First-principles data

Crystal, Symmetry, System, expt., Method, Result
ordered SnSSe0.5Te0.5, P3m1, "ε_[0001] = -1.5%, uniaxial", -, r2SCAN+D3(BJ), calculated band gap 0.00 eV
Ca3Zn6As3BiP2, P31m, -1.6% uniaxial strain along [11-20], -, DFT-PBE, lattice constant a 7.290 Å; lattice constant c 7.111 Å; density 5.169 g/cm³; mean distance to the nearest neighbour 2.585 Å; shortest distance from Zn to its first shell of neighbours 2.422 Å; longest distance from Zn to its first shell of neighbours 2.936 Å
Hf2CoPt3Si4, P-4m2, biaxially strained by +4.5% in the (001) plane, -, DFT-PBE, magnetic moment 0.10 μB per atom
LiF, Fm-3m, +1% uniaxial strain along [001], unstrained LiF (Fm-3m): static permittivity = 8.9 (table mostly at 300 K), DFT-PBE, static dielectric constant 10.6
In2GaP2Sb, P3m1, -, -, PET-OMAD-S (machine-learned potential), bulk modulus 56 GPa
CoPt2NiSi4, Pm, at p = 1.5 GPa, -, DFT-PBEsol, volume 13.2 Å³ per atom
TaNb4N5, R-3m, -, -, PET-OMAD-S (machine-learned potential), elastic constant C44 212.3 GPa
MgIn2SiO6, I4/m, -, -, DFT-r2SCAN, calculated band gap 1.47 eV
BaPbTi2O6, Pmm2, biaxially strained by +0.8% in the (010) plane, -, DFT-HSE06, calculated smallest direct gap 3.449 eV
rock-salt ZnO, Fm-3m, -1.6% biaxial strain in the (001) plane, -, DFT-PBEsol, "energy relative to the unstrained cell 4.061 meV/atom; mean in-plane stress, positive in tension -4.194 GPa"
cubic potassium tantalate, -, biaxially strained by +1.6% in the (111) plane, "unstrained KTaO3 (Pm-3m): volume = 12.69 Å³/atom (298 K, diffraction)", DFT-r2SCAN, volume 13.0 Å³ per atom
CdBe2Ge2, P4/nmm, -, -, PBEsol+D3, calculated band gap 0.00 eV
Rb2MgFe3F12, C2/m, -, -, PBE+U, volume 16.1 Å³ per atom
ordered Na3CrO4Br0.5Cl0.5, P4mm, -, -, DFT-PBE, volume 16.9 Å³ per atom
ordered Ge0.5Si2.5N4, Pm, biaxially strained by -0.8% in the (001) plane, -, HSE06@PBE, calculated band gap 5.53 eV
VNbO4, Cmmm, -, -, DFT-PBEsol, formation energy -2.59 eV per atom
MnPt5Ni6, P4/mmm, biaxially strained by +2% in the (001) plane, -, DFT (LDA), calculated band gap 0.00 eV
YGaO3, C2/m, -, -, MACE-MPA-0+D3(BJ) (machine-learned potential), bulk modulus 129 GPa
defect chalcopyrite CdGa2Se4, I-4, "-3% biaxial strain in the (001) plane, other dimensions held", "unstrained CdGa2Se4 (I-4): electron mass = 0.14 m_e (single crystal, 13 K, analysis of measured exciton spectra)", DFT-r2SCAN, electron effective mass 0.17 electron masses
GaAlO3, Cm, at p = 5 GPa, "GaAlO3 (alloy, R-3c): band gap = 6.45 eV (film, XPS energy-loss onset)", PBE0@PBE, calculated band gap 5.64 eV
BAl3Sb4, P-4m2, -, -, PET-MAD-S 1.6 (machine-learned potential), volume 26.4 Å³ per atom
TiNb7N8, P2/m, -, -, DFT (LDA), density of states within about 0.4 eV of the Fermi level 0.409 states/eV per atom
WNb2, Fmmm, -, -, DFT-PBE, density of states within about 0.2 eV of the Fermi level 0.892 states/eV per atom; mean Fermi velocity 5.782 10⁵ m/s
HLuO2, Pmn2_1, -, -, DFT-PBEsol, calculated smallest direct gap 4.384 eV